Calculated properties

formula; symmetry; system; lab value; functional; remark; result
φ-AgIn2; -; -; -; LDA; -; DOS near EF (about ±0.2 eV) 0.406 states/eV per atom
VRh3Ga2; P4/mmm; -; -; PET-OMat-S (machine-learned potential); -; mean atomic volume 13.9 A^3/atom
anti-ReO3-type trisodium nitride; -; -; a = 4.725 Å (293 K, diffraction); r2SCAN; -; "density ρ 1.320 g/cm^3; average distance from each atom to its closest neighbor 2.354 angstrom; lattice parameter a 4.709 angstrom; average Na-site bond length (2 nearest neighbors) 2.354 angstrom"
ZnAl; R-3m; -; -; r2SCAN+D3(BJ)-ATM; doubtful; average band velocity magnitude at EF 11.92 10⁵ m/s
CaSc2Rh3; P4/mmm; on the lattice of CaSc2Pt3; -; r2SCAN; without LO-TO splitting; highest-frequency Γ mode without LO–TO splitting 274 cm⁻¹
HfTiMoPd; F-43m; -; -; PET-OMat-S (machine-learned potential); -; lowest zone-center optical phonon frequency (negative if imaginary) 151.2 cm⁻¹
YBi3S4Se2; Pm; -; -; HISS+SOC; -; computed Eg 1.18 eV
Sc2ZrN; Immm; -; -; AM05; -; "DOS near EF (about ±0.2 eV) 0.883 states/eV per atom; average band velocity magnitude at EF 2.789 10⁵ m/s"
TaNbRuN3; Amm2; -; -; PBEsol; -; "density ρ 10.92 g/cm^3; average distance from each atom to its closest neighbor 2.148 angstrom; lattice parameter a 2.842 angstrom; b 2.897 angstrom; cell parameter along the c axis 15.40 angstrom; average Ru-site bond length (6 nearest neighbors) 2.276 angstrom"
K2HgBr3Cl; Cm; -; -; RS-DDH; -; computed Eg 4.23 eV
Si5C3; R3m; under uniaxial strain of +1% in the [0001] direction; -; MACE-MPA-0 (machine-learned potential); -; "elastic strain energy 0.659 meV per atom; axial stress under uniaxial loading (tensile positive) 1.678 GPa"
Ga3NPSb; P3m1; -; -; r2SCAN; -; DOS near EF (about ±0.2 eV) 0.146 states/eV per atom
Hg3PbSe4; P-43m; -; -; GAM; -; ΔHf -0.12 eV per atom
PdNiAuIn; Pmmm; biaxially strained by -1% in the (001) plane; -; AM05; -; computed Eg 0.00 eV
Ti2GaN MAX phase; -; -; -; LDA; -; ΔHf -1.48 eV per atom
SrCdIn2Ge; I4mm; -; -; PBEsol; -; ΔHf -0.31 eV per atom
La2In3Sn; Cm; -; -; PBEsol; -; computed Eg 0.00 eV
TaMn2S6; C2/m; -; -; rVV10; -; ΔHf -0.86 eV per atom
GeIBr2; C2/m; at 4 GPa; -; HSE06+D3; -; lowest zone-center optical phonon frequency (negative if imaginary) 29.50 cm⁻¹
TaSn3S4Se4; P3m1; -; -; r2SCAN+D3(BJ); without LO-TO splitting; highest-frequency Γ mode without LO–TO splitting 355 cm⁻¹
Sc2GaN3; I4/mmm; pressurized to 3 GPa; -; PBEsol; without LO-TO splitting; highest-frequency Γ mode without LO–TO splitting 659 cm⁻¹
iron monotelluride; Fm-3m; -; -; r2SCAN; not the ground state; magnetic moment 1.82 μB per atom
MgCdH2O2F2; Pm; -; -; SevenNet-0 (machine-learned potential); -; ΔHf -1.97 eV per atom
Pb2SeTe; P4/nmm; (001) in-plane biaxial strain of +2.4%, no out-of-plane cell relaxation; -; SOGGA; -; ⟨σ∥⟩ (tension positive) 2.962 GPa